Relaxed structures from a DFT study of Sr on Hf's site in HfO2 (P42/nmc)

They can include metastable forms and reference structures, such as a clean host or a free molecule. Learned potentials proposed many of the starting structures, and made any amorphous part.

A periodic cell (Hf19O40Sr, charge -2), relaxed in r2SCAN with forces of up to 0.10 eV/Å left:
60
Lattice="3.5764 7.1528 -5.2019 3.5764 7.1528 5.2019 7.1528 -3.5764 -5.2019" pbc="T T T"
O 9.845 2.417 -8.15
O 8.187 4.506 -7.559
Hf 6.336 4.478 -6.479
Hf 9.857 4.509 -6.412
O 6.507 2.648 -5.63
O 9.606 2.703 -5.593
O 6.299 6.288 -5.452
O 9.819 6.32 -5.508
O 13.537 9.738 -5.501
O 8.029 8.055 -4.968
O 8.059 0.813 -4.895
O 8.038 4.537 -4.907
O 11.401 8.144 -4.919
O 4.758 4.405 -4.848
Hf 8.047 2.674 -3.964
Hf 8.061 9.839 -3.958
Hf 8.052 -0.983 -3.905
Hf 4.475 6.217 -3.941
Hf 8.054 6.316 -3.905
Hf 11.578 6.347 -3.946
Hf 4.343 2.685 -3.8
Hf 11.644 9.837 -3.844
O 6.247 2.664 -2.979
O 9.848 2.714 -2.955
O 9.843 10.164 -3.002
O 6.254 -0.652 -2.92
O 9.846 6.047 -2.898
O 6.265 6.141 -2.895
O 6.265 9.967 -2.898
O 2.549 2.689 -2.794
O 4.235 8.048 -2.495
O 8.308 8.088 -2.505
O 8.061 1.03 -2.293
O 4.421 1.073 -2.293
O 4.438 4.351 -2.252
O 8.04 4.363 -2.315
O 11.505 8.037 -2.345
O 8.089 11.786 -2.237
Hf 6.24 0.969 -1.366
Hf 9.855 4.373 -1.368
Hf 6.267 4.473 -1.385
Hf 6.272 11.62 -1.391
Hf 2.684 0.881 -1.272
Hf 2.621 4.451 -1.256
Sr 6.27 8.054 -1.28
Hf 9.83 7.975 -1.208
O 6.068 2.769 -0.347
O 9.86 6.169 -0.293
O 2.643 2.629 -0.246
O 6.264 6.007 -0.076
O 6.233 10.099 -0.069
O 0.91 0.849 0.237
O 8.208 4.376 0.253
O 4.336 8.037 0.346
O 8.188 8.054 0.341
O 4.168 4.525 0.367
Hf 8.095 6.168 1.254
Hf 4.599 6.249 1.396
O 6.398 6.267 2.401
O 4.52 7.881 2.909

A periodic cell (Hf19O40Sr), relaxed in r2SCAN with forces of up to 0.30 eV/Å left:
60
Lattice="3.5764 7.1528 -5.2019 3.5764 7.1528 5.2019 7.1528 -3.5764 -5.2019" pbc="T T T"
O 9.986 2.883 -7.995
O 8.012 4.528 -7.66
Hf 6.191 4.451 -6.587
Hf 9.542 4.553 -6.411
O 6.639 2.639 -5.819
O 9.637 2.743 -5.454
O 6.169 6.205 -5.485
O 9.822 6.373 -5.404
O 13.586 9.746 -5.417
O 11.424 8.317 -5.056
O 8.079 0.86 -5.021
O 4.766 4.238 -4.963
O 8.029 4.581 -4.976
O 7.902 8.008 -5.027
O 4.727 8.006 -4.458
Hf 8.058 9.824 -4.062
Hf 7.975 2.72 -4.028
Hf 4.567 6.049 -4.019
Hf 11.604 6.564 -4.005
Hf 8.071 -0.828 -3.935
Hf 8.102 6.335 -3.882
Hf 4.305 2.606 -3.823
Hf 11.772 9.953 -3.827
O 9.846 10.222 -3.219
O 6.194 2.553 -3.079
O 9.722 2.654 -2.888
O 6.273 6.177 -2.854
O 6.279 9.97 -2.908
O 6.33 -1.054 -2.832
O 2.517 2.473 -2.84
O 9.922 6.059 -2.837
O 8.482 8.106 -2.638
O 11.673 8.119 -2.494
O 4.426 0.803 -2.402
O 7.969 0.866 -2.427
O 4.377 4.404 -2.421
O 7.961 4.388 -2.403
O 7.979 11.741 -2.327
Hf 6.204 0.961 -1.403
Hf 9.73 4.369 -1.384
Sr 6.552 8.119 -1.359
Hf 6.151 11.65 -1.429
Hf 2.661 0.861 -1.258
Hf 6.202 4.569 -1.344
Hf 9.963 7.905 -1.267
Hf 2.689 4.561 -1.217
O 4.364 7.99 -0.958
O 5.862 2.744 -0.55
O 2.659 2.704 -0.323
O 9.995 6.114 -0.27
O 6.319 6.099 -0.062
O 6.157 10.136 -0.074
O 8.147 4.392 0.141
O 4.274 4.569 0.234
O 8.326 8.042 0.252
O 4.414 8.092 0.514
Hf 8.03 6.205 1.28
Hf 4.505 6.193 1.457
O 6.299 6.229 2.383
O 4.432 7.697 3.104

A periodic cell (Hf19O40Sr, charge -1, atomic moments summing to 0.9 μB), relaxed in r2SCAN with forces of up to 0.21 eV/Å left:
60
Lattice="3.5764 7.1528 -5.2019 3.5764 7.1528 5.2019 7.1528 -3.5764 -5.2019" pbc="T T T"
O 9.927 2.508 -8.054
O 8.229 4.528 -7.589
Hf 6.338 4.471 -6.558
Hf 9.822 4.5 -6.337
O 6.611 2.644 -5.765
O 9.651 2.694 -5.533
O 9.836 6.352 -5.486
O 6.226 6.241 -5.424
O 13.551 9.748 -5.425
O 8.078 0.853 -4.969
O 4.759 4.264 -4.95
O 7.957 8.024 -4.986
O 11.366 8.251 -4.977
O 8.064 4.562 -4.938
O 4.576 7.96 -4.498
Hf 8.015 2.705 -4.009
Hf 11.554 6.445 -3.999
Hf 8.092 9.838 -4.002
Hf 4.537 5.975 -3.943
Hf 8.047 6.328 -3.889
Hf 8.075 -0.821 -3.823
Hf 4.297 2.6 -3.797
Hf 11.745 9.875 -3.825
O 6.227 2.519 -3.088
O 9.879 10.254 -3.129
O 6.212 -0.572 -2.956
O 9.793 2.696 -2.923
O 9.848 6.014 -2.864
O 6.348 10.008 -2.88
O 2.489 2.595 -2.784
O 6.26 6.146 -2.836
O 8.374 8.1 -2.547
O 4.434 4.324 -2.357
O 7.945 4.316 -2.355
O 11.542 8.066 -2.425
O 4.243 8.273 -2.385
O 8.086 0.919 -2.344
O 4.389 1.018 -2.34
O 8.093 11.807 -2.281
Hf 6.248 0.972 -1.429
Hf 9.727 4.354 -1.383
Hf 6.296 11.645 -1.403
Hf 6.215 4.522 -1.303
Sr 6.314 8.095 -1.287
Hf 2.725 0.869 -1.249
Hf 2.629 4.455 -1.247
Hf 9.879 7.92 -1.221
O 5.915 2.748 -0.478
O 9.955 6.106 -0.273
O 2.598 2.633 -0.24
O 6.245 6.073 -0.051
O 6.17 10.135 -0.046
O 8.137 4.385 0.188
O 4.218 4.545 0.294
O 8.225 8.046 0.264
O 4.329 8.066 0.435
Hf 8.079 6.192 1.251
Hf 4.564 6.264 1.432
O 6.395 6.261 2.407
O 4.472 7.716 3.192

A periodic cell (Hf19O40Sr), relaxed in r2SCAN with forces of up to 0.39 eV/Å left:
60
Lattice="3.5764 7.1528 -5.2019 3.5764 7.1528 5.2019 7.1528 -3.5764 -5.2019" pbc="T T T"
O 9.753 2.333 -8.176
O 8.13 4.502 -7.512
Hf 6.377 4.488 -6.436
Hf 9.85 4.585 -6.407
O 9.587 2.752 -5.589
O 6.174 6.278 -5.457
O 13.384 9.822 -5.512
O 6.334 2.738 -5.401
O 9.729 6.355 -5.408
O 12.474 7.088 -5.3
O 4.354 4.351 -5.051
O 7.9 8.166 -5.008
O 8.04 0.929 -4.856
O 11.409 8.059 -4.884
O 7.971 4.569 -4.843
Hf 8.061 -0.916 -3.981
Hf 8.074 2.729 -3.861
Hf 4.393 6.248 -3.94
Hf 7.963 6.421 -3.947
Hf 8.161 9.857 -3.853
Hf 11.664 10.002 -3.905
Hf 4.532 2.722 -3.808
Hf 11.451 6.117 -3.694
O 9.948 2.613 -2.991
O 6.216 6.101 -2.886
O 6.281 10.03 -2.901
O 6.326 -0.702 -2.825
O 6.236 2.67 -2.814
O 9.627 6.013 -2.818
O 9.961 9.892 -2.783
O 4.187 7.936 -2.531
O 8.237 8.113 -2.529
O 8.242 11.673 -2.43
O 4.495 0.928 -2.329
O 8.067 1.13 -2.268
O 4.403 4.338 -2.333
O 11.531 7.743 -2.255
O 8.013 4.183 -2.156
Hf 6.398 11.827 -1.565
Hf 6.284 0.957 -1.355
Hf 2.671 0.925 -1.348
Hf 2.593 4.53 -1.264
Hf 6.188 4.468 -1.342
Sr 6.199 8.118 -1.298
Hf 9.784 4.545 -1.238
Hf 9.82 8.134 -1.242
O 2.474 2.687 -0.385
O 9.871 6.342 -0.237
O 6.284 2.746 -0.147
O 6.297 6.057 -0.09
O 0.838 0.868 0.221
O 4.292 4.473 0.231
O 4.312 8.012 0.292
O 8.102 8.157 0.258
O 8.3 4.571 0.386
Hf 4.651 6.227 1.281
Hf 8.109 6.399 1.326
O 6.24 9.581 2.117
O 6.346 6.365 2.392
O 4.419 8.041 2.88

A periodic cell (Hf19O40Sr), relaxed in r2SCAN with forces of up to 0.42 eV/Å left:
60
Lattice="3.5764 7.1528 -5.2019 3.5764 7.1528 5.2019 7.1528 -3.5764 -5.2019" pbc="T T T"
O 10.06 2.777 -7.918
O 10.861 5.395 -7.638
O 8.172 4.592 -7.516
Hf 6.269 4.404 -6.578
Hf 9.684 4.447 -6.168
O 6.596 2.621 -5.713
O 6.336 6.143 -5.459
O 9.733 2.641 -5.367
O 9.761 6.376 -5.415
O 13.556 9.726 -5.369
O 8.087 0.871 -4.986
O 4.721 4.245 -5.007
O 7.927 8.072 -4.981
O 11.395 8.25 -4.924
O 8.128 4.502 -4.819
O 4.794 7.921 -4.663
Hf 8.223 -0.899 -4.084
Hf 4.57 6.001 -4.043
Hf 11.577 6.421 -3.996
Hf 8.14 9.865 -3.965
Hf 4.302 2.554 -3.852
Hf 7.98 2.641 -3.904
Hf 8.058 6.371 -3.889
Hf 11.847 9.896 -3.775
O 9.948 10.167 -3.096
O 6.17 2.553 -3.021
O 6.338 -0.684 -2.894
O 2.532 2.411 -2.865
O 6.315 9.983 -2.93
O 9.78 2.674 -2.844
O 9.867 6.069 -2.831
O 6.222 6.157 -2.848
O 8.346 8.101 -2.536
O 4.457 0.796 -2.38
O 4.378 4.321 -2.431
O 11.678 8.067 -2.413
O 8.052 11.688 -2.357
O 8.04 1.002 -2.322
O 7.944 4.328 -2.275
Sr 6.216 8.097 -1.358
Hf 6.252 11.633 -1.411
Hf 2.679 0.808 -1.264
Hf 6.245 0.997 -1.33
Hf 9.738 4.366 -1.344
Hf 6.155 4.521 -1.342
Hf 9.908 7.91 -1.26
Hf 2.691 4.511 -1.232
O 5.954 2.76 -0.436
O 2.641 2.68 -0.343
O 10.045 6.116 -0.283
O 6.311 6.08 -0.081
O 6.148 10.104 -0.088
O 4.322 4.535 0.237
O 8.224 7.996 0.229
O 8.22 4.401 0.28
O 4.307 8.061 0.337
Hf 7.936 6.195 1.273
Hf 4.458 6.273 1.398
O 6.273 6.225 2.382
O 4.44 7.717 3.094

A periodic cell (Hf47O96Sr), relaxed in r2SCAN:
144
Lattice="0 -7.1528 10.4038 7.1528 -10.7293 0 7.1528 10.7293 0" pbc="T T T"
O 0.972 0.943 0.223
O 4.507 0.902 0.214
O 4.461 -6.218 0.254
O 8.124 -6.239 0.285
O 8.096 -2.693 0.305
O 4.516 -2.648 0.321
O 11.7 -2.647 0.284
O 8.136 0.893 0.301
O 11.613 0.938 0.269
O 4.56 4.48 0.266
O 8.059 4.505 0.282
O 8.056 8.115 0.311
Hf 8.035 -8.029 1.312
Hf 4.476 -4.453 1.302
Hf 8.031 -4.472 1.335
Hf 11.673 -4.443 1.28
Hf 8.068 -0.919 1.287
Hf 11.614 -0.859 1.273
Hf 0.85 -0.801 1.342
Hf 4.518 2.669 1.299
Hf 8.092 2.683 1.274
Hf 11.605 2.718 1.274
Hf 8.074 6.301 1.292
Hf 4.51 -0.838 1.355
O 6.227 -7.759 2.218
O 9.859 -7.87 2.346
O 9.876 -4.546 2.285
O 6.231 -4.396 2.316
O 2.697 -4.35 2.329
O 6.33 -0.969 2.327
O 13.357 -0.995 2.318
O 2.674 -0.914 2.311
O 9.852 -0.841 2.295
O 9.848 2.71 2.304
O 6.334 2.824 2.308
O 6.309 6.343 2.297
O 7.779 -9.764 2.717
O 4.664 0.947 2.717
O 4.579 4.54 2.807
O 4.408 -6.127 2.852
O 8.023 -6.116 2.9
O 8.11 -2.73 2.897
O 11.559 -2.749 2.891
O 0.875 -2.626 2.937
O 4.501 -2.595 2.936
O 8.05 0.964 2.893
O 11.644 0.975 2.863
O 8.113 4.598 2.865
Hf 9.931 -6.105 3.687
Hf 6.211 -6.255 3.83
Hf 2.689 -2.603 3.819
Hf 6.338 4.471 3.83
Hf 2.696 -6.085 3.924
Hf 13.365 -2.724 3.89
Hf 6.31 -2.65 3.925
Hf 6.28 0.953 3.903
Hf 9.848 0.974 3.897
Hf 6.197 -9.899 3.961
Hf 9.843 -2.638 3.961
Sr 2.628 0.975 4
O 6.027 -8.059 4.842
O 13.098 -4.554 4.848
O 5.913 -11.675 4.862
O 6.434 -4.491 4.903
O 9.664 -4.503 4.904
O 6.377 -0.809 4.903
O 9.789 -0.835 4.881
O 9.847 2.816 4.892
O 2.667 -4.308 4.975
O 6.321 2.752 4.955
O 8.84 -7.368 5.065
O 2.67 -1.136 5.18
O 11.362 -6.478 5.423
O 4.45 -6.134 5.434
O 8.062 4.584 5.447
O 7.722 -13.451 5.543
O 7.795 -6.422 5.54
O 4.763 -2.676 5.541
O 8.061 -2.609 5.511
O 4.599 0.917 5.513
O 8.141 1.003 5.5
O 7.798 -9.978 5.561
O 4.314 -9.813 5.553
O 11.406 -2.759 5.557
Hf 4.45 -7.946 6.388
Hf 11.605 -4.574 6.456
Hf 4.547 -4.416 6.548
Hf 8.076 -4.358 6.463
Hf 4.531 -0.89 6.526
Hf 11.611 -0.908 6.502
Hf 8.072 -0.778 6.463
Hf 8.147 2.797 6.458
Hf 8.129 -11.73 6.592
Hf 11.807 -8.083 6.617
Hf 0.972 -4.43 6.574
Hf 7.962 -8.277 6.75
O 9.906 -8.441 7.301
O 6.259 -11.813 7.498
O 2.726 -8.15 7.514
O 9.806 -4.796 7.463
O 6.331 -4.701 7.492
O 13.421 -4.628 7.451
O 6.336 -1.054 7.515
O 9.799 -1.138 7.492
O 9.911 -11.625 7.638
O 6.093 -8.266 7.562
O 2.752 -4.477 7.555
O 6.432 2.647 7.579
O 4.486 -6.318 8.04
O 8.113 -13.473 8.111
O 11.662 -6.45 8.091
O 0.99 -6.256 8.052
O 8.079 -2.966 8.122
O 11.616 -2.917 8.111
O 4.535 -2.773 8.11
O 8.104 0.748 8.115
O 4.625 0.834 8.12
O 4.436 -10.165 8.185
O 8.021 -9.917 8.16
O 8.069 -6.664 8.184
Hf 6.25 -13.389 9.077
Hf 9.926 -9.865 9.085
Hf 2.702 -9.786 9.143
Hf 6.258 -6.269 9.099
Hf 2.75 -6.229 9.136
Hf 9.849 -6.214 9.128
Hf 13.489 -6.224 9.068
Hf 6.32 -2.657 9.137
Hf 9.854 -2.618 9.109
Hf 6.193 -9.838 9.171
Hf 2.76 -2.671 9.178
Hf 6.367 0.947 9.18
O 9.915 -8.066 10.036
O 6.305 -15.191 10.075
O 6.285 -11.649 10.14
O 2.735 -8.02 10.119
O 13.461 -7.976 10.149
O 6.313 -4.501 10.112
O 9.839 -4.441 10.103
O 6.32 -0.872 10.124
O 9.824 -0.861 10.143
O 9.949 -11.613 10.16
O 6.295 -8.046 10.154
O 2.776 -4.462 10.166

A periodic cell (Hf47O96Sr), relaxed in r2SCAN:
144
Lattice="0 -7.1528 10.4038 7.1528 -10.7293 0 7.1528 10.7293 0" pbc="T T T"
O 4.424 0.787 0.16
O 8.116 7.82 0.197
O 4.809 -6.387 0.337
O 8.265 -6.108 0.258
O 4.555 -2.743 0.286
O 8.242 -2.693 0.294
O 8.21 0.842 0.294
O 11.934 0.915 0.337
O 4.547 4.356 0.261
O 8.092 4.374 0.265
O 11.938 -2.652 0.409
O 1.282 0.795 0.514
Hf 8.24 -7.998 1.045
Hf 11.698 -4.56 1.228
Hf 0.964 -1.121 1.155
Hf 4.531 2.536 1.243
Hf 4.555 -4.56 1.251
Hf 4.514 -0.968 1.315
Hf 8.116 -0.938 1.327
Hf 8.01 2.598 1.299
Hf 8.103 -4.425 1.419
Hf 11.726 -0.894 1.384
Hf 11.516 2.638 1.356
Hf 8.117 6.12 1.351
O 9.926 -7.865 2.246
O 6.398 -7.791 2.248
O 2.778 -4.548 2.279
O 6.279 -4.421 2.346
O 9.957 -4.332 2.316
O 2.681 -0.986 2.278
O 6.322 -1.035 2.269
O 9.891 -0.738 2.305
O 9.764 2.701 2.316
O 6.273 2.825 2.308
O 6.31 6.344 2.289
O 13.629 -0.746 2.416
O 7.274 -8.895 2.714
O 4.662 0.881 2.664
O 0.97 -2.735 2.816
O 4.509 -6.332 2.863
O 8.125 -2.667 2.9
O 4.494 -2.635 2.893
O 7.986 0.918 2.862
O 11.633 1.035 2.894
O 4.541 4.627 2.881
O 8.075 4.572 2.921
O 8.111 -6.053 2.965
O 11.686 -2.441 3
Hf 9.927 -6.26 3.846
Sr 2.548 0.949 3.808
Hf 2.742 -6.187 3.906
Hf 13.52 -2.727 3.855
Hf 2.738 -2.601 3.889
Hf 6.3 -2.62 3.886
Hf 9.771 0.895 3.909
Hf 6.228 0.951 3.904
Hf 6.285 4.494 3.921
Hf 6.302 -6.187 3.963
Hf 9.899 -2.735 3.98
Hf 6.044 -9.949 4.16
O 6.011 -8.029 4.857
O 2.697 -4.378 4.893
O 6.246 -4.386 4.925
O 13.344 -4.444 4.906
O 9.796 -0.886 4.894
O 6.368 -0.822 4.873
O 6.346 2.704 4.901
O 9.921 2.726 4.874
O 6.056 -11.774 5.018
O 9.713 -4.573 4.953
O 9.71 -7.809 5.119
O 2.627 -1.024 5.111
O 4.427 -6.146 5.447
O 4.427 -9.887 5.529
O 7.792 -9.874 5.473
O 11.704 -6.283 5.477
O 0.773 -2.693 5.456
O 8.047 -2.67 5.493
O 4.574 -2.597 5.471
O 4.534 0.933 5.489
O 8.15 0.957 5.469
O 8.079 4.513 5.518
O 7.686 -6.28 5.607
O 11.364 -2.776 5.597
Hf 4.421 -7.95 6.406
Hf 7.999 -0.837 6.436
Hf 8.055 -11.666 6.527
Hf 8.027 -8.054 6.526
Hf 11.552 -8.043 6.527
Hf 11.584 -4.54 6.537
Hf 0.888 -4.436 6.516
Hf 4.441 -4.373 6.467
Hf 7.974 -4.449 6.48
Hf 4.413 -0.841 6.518
Hf 8.018 2.721 6.53
Hf 11.59 -0.978 6.56
O 2.675 -8.09 7.489
O 6.174 -8.125 7.499
O 6.195 -4.53 7.543
O 9.766 -4.535 7.549
O 13.388 -4.525 7.498
O 2.677 -4.449 7.471
O 9.743 -0.998 7.53
O 6.242 -0.868 7.48
O 6.216 2.736 7.502
O 6.246 -11.711 7.559
O 9.812 -11.585 7.598
O 9.794 -8.118 7.601
O 4.425 -6.335 8.007
O 4.468 -2.677 8.048
O 8.021 0.882 8.04
O 8.075 -13.417 8.053
O 4.429 -10.023 8.098
O 8.011 -9.864 8.088
O 8.013 -6.382 8.119
O 0.906 -6.32 8.147
O 11.567 -6.277 8.096
O 7.974 -2.801 8.083
O 11.611 -2.736 8.145
O 4.468 0.901 8.124
Hf 6.169 -6.37 9.017
Hf 9.755 -2.78 9.031
Hf 6.27 -13.414 9.105
Hf 2.641 -10.005 9.058
Hf 6.186 -9.882 9.076
Hf 9.791 -9.828 9.103
Hf 2.682 -6.401 9.119
Hf 9.769 -6.315 9.116
Hf 13.367 -6.298 9.062
Hf 6.205 -2.806 9.107
Hf 2.698 -2.641 9.092
Hf 6.246 0.802 9.116
O 6.692 -15.251 9.986
O 2.703 -4.489 10.027
O 6.347 -11.625 10.138
O 10.137 -11.585 10.099
O 2.675 -8.231 10.06
O 6.322 -8.092 10.105
O 6.29 -4.621 10.133
O 10.01 -4.517 10.148
O 10.002 -1.061 10.107
O 6.243 -1.012 10.071
O 6.516 2.657 10.087
O 10.071 -8.058 10.153

A periodic cell (Hf19O40Sr), relaxed in r2SCAN with forces of up to 0.49 eV/Å left:
60
Lattice="3.5764 7.1528 -5.2019 3.5764 7.1528 5.2019 7.1528 -3.5764 -5.2019" pbc="T T T"
O 9.822 2.464 -8.147
O 8.203 4.54 -7.596
Hf 6.331 4.44 -6.509
Hf 9.88 4.499 -6.398
O 6.451 2.62 -5.637
O 9.668 2.681 -5.553
O 6.363 6.244 -5.529
O 9.845 6.312 -5.426
O 13.468 9.891 -5.438
O 8.058 4.488 -4.969
O 8.032 7.997 -4.978
O 8.084 0.795 -4.946
O 4.671 4.437 -4.892
O 11.459 8.205 -4.941
Hf 8.067 2.639 -4.021
Hf 11.581 6.418 -3.953
Hf 8.063 6.237 -3.922
Hf 4.481 6.261 -3.921
Hf 8.102 9.711 -3.926
Hf 11.643 9.969 -3.918
Hf 4.673 -0.886 -3.803
Hf 8.165 -0.948 -3.841
Hf 4.307 2.687 -3.839
O 6.265 2.704 -3.007
O 9.85 10.214 -3.026
O 9.777 2.7 -2.876
O 6.273 6.103 -2.867
O 6.368 -0.712 -2.792
O 2.53 2.602 -2.775
O 9.863 6.117 -2.813
O 6.353 9.981 -2.822
O 4.266 8.006 -2.465
O 8.31 8.109 -2.517
O 8.084 4.411 -2.447
O 11.507 8.064 -2.385
O 4.509 1.005 -2.331
O 8.091 0.99 -2.306
O 4.386 4.278 -2.332
O 8.092 11.885 -2.225
Hf 6.288 4.278 -1.597
Hf 2.58 4.475 -1.351
Hf 9.783 4.458 -1.36
Hf 2.736 0.913 -1.25
Hf 6.299 0.914 -1.319
Hf 6.298 11.68 -1.313
Hf 9.843 7.916 -1.213
Sr 6.26 7.987 -1.229
O 6.062 2.729 -0.353
O 2.826 2.73 -0.216
O 5.366 5.525 -0.151
O 9.923 6.14 -0.172
O 6.222 10.082 -0.047
O 7.954 4.583 0.142
O 1.167 0.893 0.334
O 4.263 4.592 0.3
O 8.168 7.998 0.292
O 4.338 8.088 0.394
Hf 4.475 6.394 1.554
O 6.397 6.399 2.198
O 4.476 7.853 3.04

A periodic cell (Hf47O96Sr), relaxed in r2SCAN:
144
Lattice="0 -7.1528 10.4038 7.1528 -10.7293 0 7.1528 10.7293 0" pbc="T T T"
O 0.94 0.853 0.242
O 4.464 0.892 0.218
O 4.543 -6.266 0.274
O 8.064 -6.287 0.317
O 4.558 -2.654 0.291
O 8.089 -2.666 0.31
O 11.599 -2.681 0.288
O 8.16 0.927 0.32
O 11.602 0.908 0.315
O 4.473 4.427 0.291
O 8.054 4.504 0.282
O 8.043 8.027 0.301
Hf 7.989 -8.096 1.328
Hf 4.518 -4.466 1.28
Hf 8.043 -4.463 1.263
Hf 11.589 -4.484 1.265
Hf 0.845 -0.885 1.349
Hf 8.079 -0.862 1.288
Hf 11.562 -0.892 1.313
Hf 4.498 -0.847 1.327
Hf 4.468 2.644 1.347
Hf 8.053 2.715 1.305
Hf 11.581 2.705 1.324
Hf 7.967 6.261 1.372
O 2.695 -4.359 2.242
O 9.804 -8.033 2.309
O 6.187 -7.93 2.314
O 9.815 -4.599 2.29
O 6.301 -4.547 2.308
O 13.345 -1.159 2.266
O 6.319 -1.015 2.334
O 6.297 2.79 2.301
O 6.173 6.194 2.338
O 2.681 -1.065 2.364
O 9.813 -0.896 2.363
O 9.822 2.689 2.359
O 7.752 -9.901 2.726
O 4.642 0.852 2.728
O 4.561 -2.753 2.827
O 4.382 -6.176 2.883
O 0.826 -2.827 2.913
O 8.087 -2.806 2.891
O 11.519 -2.802 2.872
O 11.605 0.842 2.886
O 8.024 0.876 2.907
O 4.466 4.374 2.931
O 8.073 4.559 2.891
O 8.004 -6.345 2.956
Hf 2.746 -2.836 3.682
Hf 9.814 -6.333 3.82
Hf 6.196 -6.227 3.893
Hf 9.817 -2.843 3.944
Hf 6.314 -2.687 3.851
Hf 13.317 -2.682 3.851
Hf 6.255 0.826 3.919
Hf 9.818 0.801 3.934
Hf 6.27 4.44 3.922
Hf 6.172 -9.784 3.971
Hf 2.661 -6.328 3.964
Sr 2.599 0.825 4.01
O 5.834 -7.998 4.845
O 5.99 -11.612 4.86
O 13.558 -4.452 4.923
O 2.458 -4.44 4.882
O 5.925 -4.394 4.869
O 9.809 -1.029 4.925
O 6.344 2.599 4.896
O 9.762 2.619 4.925
O 9.764 -4.633 4.96
O 6.28 -0.966 4.977
O 1.654 -1.572 5.066
O 9.796 -7.798 5.196
O 4.176 -2.477 5.443
O 8.02 -2.793 5.484
O 11.572 -2.805 5.465
O 8.101 0.78 5.513
O 4.568 0.87 5.524
O 8.036 4.384 5.495
O 7.769 -13.243 5.559
O 4.272 -9.867 5.563
O 7.761 -9.684 5.57
O 11.888 -6.261 5.552
O 4.197 -6.178 5.552
O 7.667 -6.234 5.571
Hf 0.907 -4.591 6.442
Hf 11.587 -0.986 6.424
Hf 11.653 -8.054 6.531
Hf 4.423 -8.032 6.505
Hf 4.428 -4.368 6.463
Hf 8.108 -1.01 6.494
Hf 8.055 2.568 6.47
Hf 8.118 -7.946 6.625
Hf 8.084 -4.52 6.591
Hf 11.698 -4.521 6.572
Hf 4.626 -0.863 6.631
Hf 7.945 -11.393 6.762
O 9.884 -11.219 7.315
O 2.616 -7.885 7.544
O 6.228 -7.898 7.505
O 9.881 -4.483 7.543
O 6.223 -4.348 7.492
O 13.488 -4.261 7.519
O 2.626 -4.161 7.467
O 9.847 -0.866 7.538
O 6.311 2.803 7.525
O 6.091 -11.413 7.568
O 6.392 -0.885 7.603
O 9.904 -8.027 7.662
O 8.079 -6.205 8.129
O 11.682 -6.157 8.133
O 4.42 -6.077 8.075
O 0.919 -6.029 8.08
O 8.1 -2.711 8.097
O 11.643 -2.648 8.08
O 4.476 -2.501 8.11
O 4.597 0.951 8.13
O 8.076 0.991 8.108
O 8.06 -13.005 8.202
O 8.014 -9.738 8.164
O 4.413 -9.571 8.151
Hf 6.277 -13.418 9.146
Hf 2.683 -9.82 9.144
Hf 9.908 -9.805 9.108
Hf 2.677 -6.313 9.139
Hf 13.482 -6.273 9.109
Hf 6.191 -6.242 9.059
Hf 2.678 -2.75 9.148
Hf 6.293 -2.689 9.131
Hf 9.885 -2.646 9.116
Hf 6.167 -9.786 9.155
Hf 9.886 -6.226 9.184
Hf 6.341 0.898 9.177
O 6.312 -15.221 10.122
O 6.281 -11.596 10.138
O 9.875 -11.622 10.051
O 6.3 -7.972 10.142
O 13.434 -8.025 10.14
O 2.678 -4.498 10.116
O 6.316 -4.484 10.107
O 9.945 -0.878 10.106
O 2.708 -8.059 10.184
O 9.867 -8.032 10.179
O 9.879 -4.414 10.15
O 6.243 -0.893 10.17
